DFT-PBEsol predicts that MoW3N2 (Pmm2) has an average volume per atom of 12 A^3/atom.

rVV10 predicts that Sn3Se4TeS (Cm) has an average volume per atom of 28 A^3/atom.

MACE-MPA-0 (machine-learned potential) predicts that ZrTaMo2 (Fm-3m) has an average volume per atom of 18 A^3/atom.

PET-OMAD-S (machine-learned potential) gives Ti5Zn (P4/mmm) (remark: doubtful: it relaxed to a cell whose proportions differ from the given one's by over 8%) an average volume per atom of 16 A^3/atom.

DFT-PBEsol gives ZrVCoSi2 (I-4m2) an average volume per atom of 14 A^3/atom.

HSE06+D3 gives hcp Ar (P63/mmc) (at 8 GPa) an average volume per atom of 24 A^3/atom.

MS0 gives rock-salt ZrS (Fm-3m) an average volume per atom of 18 A^3/atom. Measurements on ZrS (P4/nmm) find a volume of 19.88 Å³/atom (diffraction).

DFT (r2SCAN) gives Al3BSb4 (R3m) an average volume per atom of 27 A^3/atom.